First-principles data

With r2SCAN+rVV10, we obtain for Ge4Te3S in No. 160 a formation energy from the elements of -0.06 eV atom⁻¹. Calculations on Pd5P8S2 in No. 14 with r2SCAN+rVV10 yield a formation energy from the elements of -0.49 eV atom⁻¹. Calculations on Pb4Zr3TiO12 in No. 160 with HSE yield a formation energy from the elements of -2.48 eV atom⁻¹. Calculations on PmPd6H in No. 148 with r²SCAN yield a formation energy from the elements of -0.42 eV atom⁻¹. As measured, CuAl2O4 (Fd-3m) has a formation enthalpy of -2.701 eV/atom (powder, DSC of the reaction with CO). Calculations on CuAl2O4 in I41/amd with r2SCAN+U yield a formation energy from the elements of -2.62 eV atom⁻¹. Calculations on RaZrS3 in No. 62 with r2SCAN+rVV10 yield a formation energy from the elements of -2.13 eV atom⁻¹. With HSE, we obtain for SrSn2O5 in No. 63 a formation energy from the elements of -1.96 eV atom⁻¹. Calculations on YSc2Se3 in No. 164 with r²SCAN yield a formation energy from the elements of -1.86 eV atom⁻¹.